{"compound": "Ir4CuAl3", "space_group": "P4/mmm, tetragonal", "method": "r2SCAN", "calculated bandgap energy [eV]": 0.00}
{"compound": "InGaN2", "space_group": "R3m", "system": "at 16 GPa", "experimental value": "In0.5Ga0.5N (alloy, wurtzite, P63mc): band gap = 1.75 eV (film, 295 K, optical absorption)", "method": "r2SCAN", "calculated bandgap energy [eV]": 0.80}
{"compound": "MoNiCu2", "space_group": "P4mm, tetragonal", "method": "r2SCAN-L", "calculated bandgap energy [eV]": 0.00}
{"compound": "cubic CaSiO3 perovskite", "space_group": "Pm-3m, cubic", "system": "(110) plane strained biaxially by +1.5%", "method": "HSE06", "calculated bandgap energy [eV]": 5.47}
{"compound": "MgCuInTe2S", "space_group": "Cm, monoclinic", "method": "HSE06", "calculated bandgap energy [eV]": 0.71}
{"compound": "PbCdSe2", "space_group": "R-3m, rhombohedral", "system": "+2% [0001] uniaxial strain", "method": "PBEsol", "calculated bandgap energy [eV]": 0.29}
{"compound": "BaScCu2Ge2", "space_group": "P-3m1, trigonal", "method": "HSE06", "calculated bandgap energy [eV]": 0.00}
{"compound": "InAl4SbAs4", "space_group": "Imm2, orthorhombic", "system": "under biaxial strain of +1.5% in the (001) plane, other dimensions fixed", "method": "HSE06", "calculated bandgap energy [eV]": 1.55}
{"compound": "ZrSi2C3", "space_group": "Pmm2, orthorhombic", "method": "r2SCAN", "calculated bandgap energy [eV]": 0.30}
{"compound": "Ba2As", "space_group": "I4/mmm, tetragonal", "system": "(100) plane strained biaxially by +3%", "method": "PBEsol", "calculated bandgap energy [eV]": 0.00}
{"compound": "Sc2In2AlN5", "space_group": "R-3m, rhombohedral", "method": "r2SCAN", "calculated bandgap energy [eV]": 1.83}
{"compound": "Bi2Te2O7", "space_group": "C2/m", "method": "DD-r2SCANH+SOC", "calculated bandgap energy [eV]": 4.26}
{"compound": "Ba2AuN", "space_group": "R3m, rhombohedral", "method": "HSE06", "calculated bandgap energy [eV]": 1.40}
{"compound": "Sr2CuO3", "space_group": "Immm, orthorhombic", "system": "(001) plane strained biaxially by +2.4%", "experimental value": "unstrained Sr2CuO3 (Immm): optical gap = 1.5 eV (roughly, the absorption edge, at an unstated temperature)", "method": "HSE12", "calculated bandgap energy [eV]": 0.00}
{"compound": "Sc3Pd2Ru", "space_group": "P4/mmm, tetragonal", "method": "HSE06", "calculated bandgap energy [eV]": 0.00}
{"compound": "Pb2GeSSe2", "space_group": "Imm2, orthorhombic", "method": "HSE06", "calculated bandgap energy [eV]": 0.79}
{"compound": "PdSi2", "space_group": "I4/mcm, tetragonal", "method": "HSE06", "calculated bandgap energy [eV]": 0.00}
{"compound": "InSb", "space_group": "Cmcm", "system": "+3.6% biaxial strain in the (010) plane, other dimensions held", "experimental value": "unstrained InSb (zincblende, F-43m): band gap = 0.18 eV (298 K)", "method": "r2SCAN+D3(BJ)", "calculated bandgap energy [eV]": 0.00}
{"compound": "In2PSb", "space_group": "C2/m, monoclinic", "method": "PBEsol", "calculated bandgap energy [eV]": 0.00}
{"compound": "LiAgAl2Se4", "space_group": "I-4", "method": "HSEsol", "calculated bandgap energy [eV]": 3.13}
{"compound": "ScW2Si2", "space_group": "P4/mbm, tetragonal", "method": "r2SCAN+SOC", "calculated bandgap energy [eV]": 0.00}
{"compound": "Cs3La3Te2S4", "space_group": "P1, triclinic", "method": "HSE06", "calculated bandgap energy [eV]": 2.95}
{"compound": "In2AlGaSe4", "space_group": "C2, monoclinic", "method": "LDA", "calculated bandgap energy [eV]": 0.00}
{"compound": "TiW4", "space_group": "P-1, triclinic", "method": "HSE06", "calculated bandgap energy [eV]": 0.00}
{"compound": "ZnAl2S4", "space_group": "R-3m, rhombohedral", "experimental value": "ZnAl2S4 (Fd-3m): band gap = 3.5 eV (single crystal, 300 K, optical absorption edge)", "method": "rVV10", "calculated bandgap energy [eV]": 1.53}
{"compound": "Al3InP2Sb2", "space_group": "Cm, monoclinic", "method": "HSE06", "calculated bandgap energy [eV]": 1.14}
{"compound": "TaCuGe2", "space_group": "P4/nmm, tetragonal", "method": "HSE06", "calculated bandgap energy [eV]": 0.00}
{"compound": "RbCO3", "space_group": "R-3c, rhombohedral", "system": "(11-20) plane strained biaxially by -3.6%", "method": "HSE06", "calculated bandgap energy [eV]": 0.00}
{"compound": "MnCo2Al", "space_group": "Fm-3m, cubic", "method": "vdW-DF-C09", "calculated bandgap energy [eV]": 0.00}
{"compound": "beta-MoB2", "system": "5 GPa", "experimental value": "MoB2 (hexagonal, P6/mmm) at ambient pressure: band gap = 0 eV (metallic, no gap)", "method": "PBEsol", "calculated bandgap energy [eV]": 0.00}
{"compound": "CaLa2Te3", "space_group": "P-3m1, trigonal", "method": "r2SCAN+rVV10", "calculated bandgap energy [eV]": 0.00}
{"compound": "MgYNO", "space_group": "P4/mmm, tetragonal", "method": "LDA", "calculated bandgap energy [eV]": 0.91}